{"compound": "Sr₂Ca₂As₂Se", "space_group": "I4/mmm, #139", "system": "at a pressure of 1 GPa", "method": "PBEsol0", "calculated band gap [eV]": 1.6}
{"compound": "Ti₄RuFe₃", "space_group": "I4/mmm, #139", "system": "I4/mmm-type order, 50% pairs of dissimilar atoms", "method": "PBEsol", "formation energy [eV/atom]": -0.5}
{"compound": "C₂H₂N₄O₁₂", "space_group": "P2₁/c, #14", "method": "r²SCAN+D3(BJ)", "shortest distance from O to its first shell of neighbours [Å]": 1.189, "longest distance from O to its first shell of neighbours [Å]": 1.474}
{"compound": "Y6MoO12", "space_group": "R-3", "method": "BLYP", "remark": "doubtful: it includes the strain energy of another functional's geometry", "formation energy [eV/atom]": -3.5}
{"compound": "SrRuO₃", "space_group": "P6₃mc, #186", "system": "at a pressure of 10 GPa", "method": "PBEsol", "density of states within about 0.2 eV of the Fermi level [states/eV per atom]": 0.662}
{"compound": "beta-cristobalite-type GeO2", "space_group": "I-42d", "method": "HSE06", "calculated smallest direct gap [eV]": 5.935, "lab value": "GeO2 (rutile, P42/mnm): band gap = 4.68 eV"}
{"compound": "Ca₂AgCuS₂F₂", "space_group": "P4̄m2, #115", "method": "r2SCAN", "onset of strong absorption (10 per μm) [eV]": 3.543, "reflectance at 589 nm [%]": 18.80, "refractive index at 589 nm": 2.526, "extinction coefficient at 589 nm": 0.112, "refractive index at 193 nm": 1.979, "extinction coefficient at 193 nm": 1.174}
{"compound": "RuCu₂", "space_group": "Cmcm, #63", "method": "r2SCAN", "calculated band gap [eV]": 0.0}
{"compound": "BaCa3Sn2Sb4", "space_group": "C2", "system": "at 1 GPa", "method": "r2SCAN", "lattice constant a [Å]": 8.628, "lattice constant b [Å]": 9.323, "lattice constant c [Å]": 8.613, "density [g/cm³]": 5.317, "mean distance to the nearest neighbour [Å]": 3.160, "shortest distance from Ca to its first shell of neighbours [Å]": 3.271}
{"compound": "C₄N₅S₃", "space_group": "P1̄, #2", "system": "at a pressure of 1.5 GPa", "method": "r²SCAN+D3(BJ)", "lattice constant a [Å]": 4.041, "lattice constant b [Å]": 8.225, "lattice constant c [Å]": 9.684, "density [g/cm³]": 2.357, "mean distance to the nearest neighbour [Å]": 1.426, "shortest distance from S to its first shell of neighbours [Å]": 1.617, "lab value": "C4N5S3 (P-1): a = 4.446, b = 8.407, c = 9.671 Å (single crystal, 293 K, single-crystal X-ray diffraction, on the paper's own axes)"}
{"compound": "Mg₂CdHgTe₄", "space_group": "I4̄, #82", "system": "(001)-plane biaxial strain: +3%, cell clamped out of plane", "method": "HSE06", "calculated band gap [eV]": 1.6}
{"compound": "Fe5Co6Ga", "space_group": "Cmmm", "system": "+0.75% shear strain between [001] and [010]", "method": "PBEsol", "mean distance to the nearest neighbour [Å]": 2.410, "shortest distance from Fe to its first shell of neighbours [Å]": 2.392, "longest distance from Fe to its first shell of neighbours [Å]": 2.455}